formula & symmetry & case & method & remark & magnetic moment [μB per atom] & measured \\
\hline
Mn3S2Se & P63mc & - & DFT-LDA & - & 2.45 & - \\
orthorhombic MnFeCd & Pnma & - & N12 & - & 1.75 & - \\
FeB-type MnB & - & under uniaxial strain of -0.75% in the [010] direction & optPBE-vdW & - & 0.87 & unstrained MnB (Pnma): saturation moment per atom 0.96 μB (0 K) \\
orthorhombic Fe$_{7}$Co & Pmmm & - & DFT (r2SCAN) & - & 2.55 & - \\
TlFeO₃ & #148 & +2.25% shear strain between [1-100] and [11-20] & DFT (PBEsol) & - & 0.00 & - \\
trigonal Li$_{3}$CeSb$_{2}$ & P-3m1 & sheared by +1.2% between the [11-20] and [1-100] axes & B1WC & - & 0.17 & - \\
cubic TiCu$_{3}$ & Pm-3m & - & DFT (PBEsol) & - & 0.25 & - \\
tetragonal Co$_{4}$Al$_{3}$Si & P4/mmm & at a pressure of 10 GPa & DFT (PBEsol) & - & 0.12 & - \\
orthorhombic MnNi$_{5}$Ga$_{6}$ & Immm & (001) in-plane biaxial strain of +2%, no out-of-plane cell relaxation & DFT (r2SCAN) & not the ground state; doubtful: it relaxed to a cell whose proportions differ from the given one's by over 8% & 0.32 & - \\
tetragonal GdSH & P4/nmm & - & BEEF-vdW & - & 2.33 & - \\
rhombohedral Mn$_{5}$Ge & R32 & - & hybrid DFT (HSE06) & not the ground state & 3.41 & - \\
MnCoB2 & Pmc21 & at 2 GPa & hybrid DFT (HSE06) & doubtful: the cell isn't fully relaxed & 1.18 & Co0.5Mn0.5B (alloy, Pnma) at ambient pressure: saturation moment per atom 0.4245 μB (VSM) \\
tetragonal TiTaCo$_{4}$Ag$_{2}$ & P-4m2 & - & PBEsol+SOC & - & 0.09 & - \\
orthorhombic Fe$_{10}$Ga$_{5}$Sn & Immm & - & mBEEF & - & 1.57 & - \\
rutile VO2 & P42/mnm & +2.4% uniaxial strain along [110] & vdW-DF-cx & - & 0.33 & - \\
cubic CrGa & Pm-3m & under uniaxial strain of +1.6% in the [111] direction & DFT (PBEsol) & - & 0.00 & - \\
tetragonal Mn$_{2}$Pt$_{3}$Al & P4mm & - & mBEEF & - & 1.34 & - \\
monoclinic BaLaFeSnO$_{6}$ & Pc & at the lattice parameters of SrLaFeSnO$_{6}$ & r²SCAN+rVV10 & - & 0.50 & - \\
Fe12Al3Ga & Imm2 & spins ferromagnetic & HLE17 & - & 1.80 & - \\
cubic CoPt$_{7}$ & Fm-3m & - & hybrid DFT (HSE06) & - & 0.67 & - \\
Pd3PtNi6 & Pm & Pm order with 18% unlike pairs & DFT (r2SCAN) & - & 0.63 & - \\
rhombohedral ZnMn$_{2}$CrO$_{6}$ & R3 & - & TM & - & 0.40 & - \\
tetragonal Ce$_{2}$AsCl$_{2}$I & P4mm & - & optB86b-vdW & - & 0.31 & - \\
orthorhombic IrRhNiAg & Cmm2 & - & DFT (PBEsol) & - & 0.29 & - \\